First-principles data

With hybrid DFT (HSE06), we obtain for HgCd2SeS2 (Cmc21) a computed energy gap of 1.39 eV.

Calculations on In2MnCl2F2 (C2/m) with r2SCAN+U+rVV10 yield a computed energy gap of 2.34 eV.

Calculations on 6H-perovskite Ir2ZrBa3O9 with DFT (r2SCAN) yield a computed energy gap of 0.00 eV.

With hybrid DFT (HSE06), we obtain for Cs2PoI4 (I4/mmm) a computed energy gap of 2.28 eV.

With hybrid DFT (HSE06), we obtain for AgHoS2 (P43212) (remark: 4f levels left out) a computed energy gap of 2.62 eV.

Calculations on CaBa2S2I2 (I4/mmm) with r2SCAN+rVV10 yield a computed energy gap of 3.23 eV.

With DFT (r2SCAN), we obtain for PtPd6Fe2 (P21/c) a computed energy gap of 0.00 eV.

With r2SCAN+rVV10, we obtain for Sn6P2Se3S (C2/m) a computed energy gap of 0.00 eV.

Calculations on AlGaHgTe2Se2 (C2) with hybrid DFT (HSE06) yield a computed energy gap of 1.52 eV.

Calculations on Rb2KCeF6 (P21/c) with hybrid DFT (HSE06) yield a computed energy gap of 3.90 eV.

Calculations on BiY3Se (Pnma) with r2SCAN+rVV10 yield a computed energy gap of 0.00 eV.

Calculations on SnIn2SrO6 (R-3) with hybrid DFT (HSE06) yield a computed energy gap of 3.91 eV.

With DFT (r2SCAN), we obtain for V3CrFe2 (Cmmm) a computed energy gap of 0.00 eV.

With hybrid DFT (HSE06), we obtain for OsLaO5 (C2/c) a computed energy gap of 1.75 eV.

With DFT (r2SCAN), we obtain for PtCo3 (Cmmm) a computed energy gap of 0.00 eV.

Calculations on BaNpTcO6 (P312) with r2SCAN+U yield a computed energy gap of 1.28 eV.

Calculations on Sn3HfLa (P63/mmc) with DFT (r2SCAN) yield a computed energy gap of 0.00 eV.

Calculations on K3CuO3 (P-1) with hybrid DFT (HSE06) yield a computed energy gap of 2.68 eV.

Calculations on SrAl2O7B2 (R32) with hybrid DFT (HSE06) yield a computed energy gap of 6.39 eV.

With hybrid DFT (HSE06), we obtain for Sr2RhIr3Sb4 (P-4m2) a computed energy gap of 0.00 eV.

With hybrid DFT (HSE06), we obtain for arsenolite (As4O6) (Fd-3m) a computed energy gap of 5.40 eV. Experimentally, As4O6 (Fd-3m) has a band gap of 4.0 eV (senarmontite type).

Calculations on PaBaTl2F8 (I-4m2) with hybrid DFT (HSE06) yield a computed energy gap of 2.83 eV.

With hybrid DFT (HSE06), we obtain for CeCsS2F (P21/m) a computed energy gap of 2.41 eV.

Calculations on MgNa4Si2Se6 (C2) with hybrid DFT (HSE06) yield a computed energy gap of 3.75 eV. Experimentally, it has a band gap of 2.85 eV (UV-vis-NIR diffuse reflectance).

With r2SCAN+rVV10, we obtain for IrAg6Br12 (R-3) a computed energy gap of 0.00 eV.

With hybrid DFT (HSE06), we obtain for SrGdCuTeS2 (Cmcm) a computed energy gap of 1.51 eV.

With hybrid DFT (HSE06), we obtain for Be2Ce3Si4 (C2/m) a computed energy gap of 0.00 eV.

Calculations on MoCl3 (P-31c) with hybrid DFT (HSE06) yield a computed energy gap of 3.62 eV.

With hybrid DFT (HSE06), we obtain for CdBaCs2I6 (Fm-3m) a computed energy gap of 3.44 eV.

Calculations on NH4OCl (P21/c) with hybrid DFT (HSE06) yield a computed energy gap of 7.13 eV.

Calculations on PaBiSi2O8 (I-4m2) with hybrid DFT (HSE06) yield a computed energy gap of 3.53 eV.

With hybrid DFT (HSE06), we obtain for CuH10As4O16 (P-1) a computed energy gap of 4.60 eV.